| crystal | symmetry | case | theory | calculated bandgap energy [eV] | measured |
|---|---|---|---|---|---|
| ReIr₅ | Cmmm | (001) in-plane biaxial strain of +1.5% | HSEsol | 0.00 | - |
| ordered In₀.₂Al₀.₈P₀.₈As₀.₂ | R3m | +1% strain applied along the [1-100] axis | DFT-PBEsol | 1.09 | - |
| TaPd₅ | Cmmm | +2.4% (010) biaxial strain, out-of-plane dimension fixed | DFT-HSE06 | 0.00 | - |
| Pb₃CdS₂Se₂ | R3m | uniaxial [11-20] strain of -4.5%, laterally clamped | DFT-HSE06 | 0.67 | - |
| cinnabar-type HgSe | - | (11-20) in-plane biaxial strain of +3% | DFT (LDA) | 0.37 | unstrained HgSe (F-43m): band gap 0.0 eV (zero-gap material) |
| ordered Mg₀.₅Hg₀.₅O | R-3m | +1.2% strain applied along the [0001] axis | DFT-HSE06 | 3.10 | - |
| Ba4Tl3InAs4 | Cm | - | DFT-r2SCAN | 1.07 | - |
| GdOF | P4/nmm | - | DFT-PBEsol | 2.23 | - |
| NaBiTi2O6 | Imm2 | - | DFT-HSE06 | 3.69 | Bi0.5Na0.5TiO3 (rhombohedral perovskite, R3c): band gap 3.07 eV (powder, UV-vis absorption) |
| ordered ZnS₀.₆Se₀.₄ | I-4m2 | - | DFT (LDA) | 1.82 | - |
| Mg2PdAuAl | C2/c | - | DFT-HSE06 | 0.00 | - |
| Ga3Al2BP6 | P3m1 | - | evGW0@r2SCAN | 1.69 | - |
| MgSnO₂ | I4mm | (100) in-plane biaxial strain of -0.5% | HSE06+D3 | 2.96 | - |
| KScGeBr₃Cl₃ | P1 | - | LC-ωPBE | 9.14 | - |
| ordered AlP₀.₆₂₅Sb₀.₃₇₅ | Pm | - | TASK | 1.31 | - |
| MgTl2Se4 | P-42m | on the lattice of MgIn2Se4 | HISS | 1.38 | - |
| Rb₂LiIrI₆ | P-3m1 | - | DFT-HSE06 | 2.65 | - |
| Mo4C3Si | Pmm2 | - | HISS+SOC | 0.00 | - |
| wurtzite GaAs | P6₃mc | - | DFT-HSE06 | 1.38 | GaAs (F-43m): band gap 1.42 eV (298 K, direct) |
| Sc₂Pd₂AgAu | Amm2 | - | HSE12s | 0.00 | - |
| NiPd2Sn | P4/mmm | - | DFT-PBEsol | 0.00 | - |
| K4Cu4SeS3 | Imm2 | +2.4% biaxial strain in the (010) plane, other dimensions held | DFT-HSE06 | 1.40 | - |
| ordered Zr₀.₅Ti₀.₅B₂ | P6/mmm | 2/2 superlattice | HISS | 0.00 | - |
| NiPtCu₈ | P4/m | - | r2SCAN+rVV10 | 0.00 | - |